{"compound": "orthorhombic PtRuGeSi", "space_group": "Pmn21, no. 31", "method": "GGA-PBE", "density [g cm⁻³]": 10.91, "average distance from each atom to its closest neighbor [Å]": 2.479, "lattice constant a [Å]": 3.268, "length of lattice vector b [Å]": 5.701, "lattice constant c [Å]": 6.484, "average of the 10 shortest interatomic distances from the Ru site [Å]": 2.716}
{"compound": "monoclinic GaAl2N3", "space_group": "Pm, no. 6", "system": "+1% uniaxial strain along [010]", "experiment": "GaAl2N3 (alloy, P63mc): band gap 4.87 eV (film, optical transmittance and reflectance)", "method": "HSE06@PBE", "computed E_gap [eV]": 4.3}
{"compound": "monoclinic Tl2ZnCl4", "space_group": "P21, no. 4", "method": "GGA-PBE", "electron band mass [m_e]": 0.85}
{"compound": "Ta2W3NbC6", "space_group": "Cm", "method": "PET-OMat-S (machine-learned potential)", "E_form [eV per atom]": -0.2}
{"compound": "rhombohedral GeSb2Te4", "space_group": "R3m, no. 160", "experiment": "GeSb2Te4 (stable, layered, R-3m): density 6.467 g/cm³ (calculated from lattice parameters)", "method": "rVV10", "density [g cm⁻³]": 5.986, "average distance from each atom to its closest neighbor [Å]": 3.029, "lattice constant a [Å]": 4.355, "lattice constant c [Å]": 41.89, "average of the 6 shortest interatomic distances from the Sb site [Å]": 3.145}
{"compound": "tetragonal La2CoSiO6", "space_group": "P4/mmm, no. 123", "method": "PET-OMat-S (machine-learned potential)", "elastic stiffness coefficient c44 [GPa]": 67.25}
{"compound": "monoclinic TiTaWSi6", "space_group": "P2, no. 3", "system": "+1.5% uniaxial strain along [001]", "method": "SCAN", "average DOS within approximately ±0.2 eV of the Fermi level [states/eV per atom]": 0.326}
{"compound": "orthorhombic Cu3TaSe2S2", "space_group": "Cmm2, no. 35", "system": "+1% biaxial strain in the (001) plane", "method": "DFT-LDA", "energy relative to the unstrained structure [meV atom⁻¹]": 1.334, "⟨σ∥⟩ (tension positive) [GPa]": 1.148}
{"compound": "In3Sc3B2N8", "space_group": "P3m1", "method": "MACE-MPA-0 (machine-learned potential)", "V/N [Å³ per atom]": 13}
{"compound": "orthorhombic HfZr2VN4", "space_group": "Pmm2, no. 25", "method": "PET-OMat-S (machine-learned potential)", "polycrystalline shear modulus in the Voigt-Reuss-Hill approximation [GPa]": 119.1, "polycrystalline Young's modulus (Hill) [GPa]": 305.5, "ν_VRH": 0.282, "vL (polycrystal) [km s⁻¹]": 6.772, "polycrystalline transverse sound velocity [km s⁻¹]": 3.730, "θD from the mean sound velocity [K]": 550.8}
{"compound": "rhombohedral GeTe", "system": "+0.75% biaxial strain in the (0001) plane", "method": "PET-OMAD-S (machine-learned potential)", "lowest optical-branch frequency at the BZ center (negative for an imaginary mode) [cm-1]": 63.21}
{"compound": "tetragonal In2GaP2As", "space_group": "I-4m2, no. 119", "method": "GGA-PBEsol", "θD from the mean sound velocity [K]": 300.9}
{"compound": "rhombohedral Cd4SSeTe2", "space_group": "R3m, no. 160", "system": "+4.5% biaxial strain in the (0001) plane, other dimensions held", "method": "PET-OMat-S+D3(BJ) (machine-learned potential)", "energy relative to the unstrained structure [meV atom⁻¹]": 35.56, "⟨σ∥⟩ (tension positive) [GPa]": 3.734}
{"compound": "orthorhombic Mg3FeB8", "space_group": "Cmmm, no. 65", "system": "+0.5% biaxial strain in the (001) plane", "method": "PET-OMat-S (machine-learned potential)", "energy relative to the unstrained structure [meV atom⁻¹]": 0.557, "⟨σ∥⟩ (tension positive) [GPa]": 1.937}
{"compound": "monoclinic InSb3Se2Te4", "space_group": "Cm, no. 8", "method": "MACE-MPA-0+D3(BJ) (machine-learned potential)", "remark": "without LO-TO splitting", "maximum zone-center phonon frequency (no LO-TO splitting) [cm-1]": 181}
{"compound": "MgHgCl2Br2", "space_group": "Cm", "method": "HSE06@PBE", "computed E_gap [eV]": 3.2}